## CdTiAlGa in Pmmm, 1/1 superlattice
HSE06 hybrid DFT results
volume: 16.7 Å³/atom

## A15 Ta3Sb
MACE-MPA-0 (machine-learned potential) results
volume: 18.5 Å³/atom
experiment: volume = 18.24 Å³/atom (diffraction)

## Rh2Cu3Ni3 in Pmmm, 1 + 1 superlattice
PET-OMat-S (machine-learned potential) results
volume: 12.1 Å³/atom

## Mo2NiPt in Pmm2, 1 + 1 superlattice
SevenNet-0 (machine-learned potential) results
volume: 14.5 Å³/atom

## Mg4ZnSiAl4 in Pmmm, 1/1 superlattice
MS0 results
volume: 18.2 Å³/atom

## ordered In0.5Ga0.5As in P3m1, 2/2 superlattice
MACE-MPA-0+D3(BJ) (machine-learned potential) results
volume: 25.9 Å³/atom

## FePd5 in Cmmm
GGA-PBEsol results
volume: 14.2 Å³/atom

## NbMo5 in C2/m
HSE06 hybrid DFT results
volume: 15.8 Å³/atom

## Y5C in R-3m
r2SCAN meta-GGA results
volume: 28.3 Å³/atom

## V2CoNiSi2 in P-3m1, 2/2 superlattice
r2SCAN meta-GGA results
volume: 11.7 Å³/atom

## K2InGaS4 in C2, 1 + 1 superlattice
r2SCAN meta-GGA results
volume: 33.0 Å³/atom

## La2Rh2Pd2BiSbAs2 in P2_1/m, 2/2 superlattice
MACE-MPA-0 (machine-learned potential) results
volume: 21.5 Å³/atom

## Sc4Te2SeS in R3m, 2/2 superlattice
PET-OMAD-S (machine-learned potential) results
volume: 21.1 Å³/atom

## Hf3Ti3Te4Se2 in R32, 1/1 superlattice
r2SCAN meta-GGA results
volume: 21.0 Å³/atom

## NbNi2 in Immm
TPSS results
volume: 12.8 Å³/atom

## Nb5V5Pd2 in Pmmm, 1/1 superlattice
GGA-PBEsol results
volume: 15.3 Å³/atom

## Cu2AlGaO4 in P-6m2, 2/2 superlattice
MACE-MPA-0 (machine-learned potential) results
volume: 10.9 Å³/atom

## Mg2Au4AlGa in P-6m2, 2/2 superlattice
GGA-PBEsol results
volume: 17.9 Å³/atom

## WIr2Ga in P4/mmm
r2SCAN meta-GGA results
volume: 14.4 Å³/atom

## Sr2Ag2Pd2ZnGe3 in P2, 2/2 superlattice
GGA-PBEsol results
volume: 20.1 Å³/atom

## Na2SrCaSb2 in P-4m2, 4 + 4 superlattice
PET-MAD-S 1.6 (machine-learned potential) results
volume: 34.9 Å³/atom

## Ba2HFI2 in P21/m, 2 + 2 superlattice
r2SCAN meta-GGA results
volume: 29.2 Å³/atom

## CaMnO2 in Pmmn, 2/2 superlattice
GGA-PBEsol results
volume: 12.1 Å³/atom

## La2AgAuO4 in P2, 2/2 superlattice
SG4 results
volume: 17.8 Å³/atom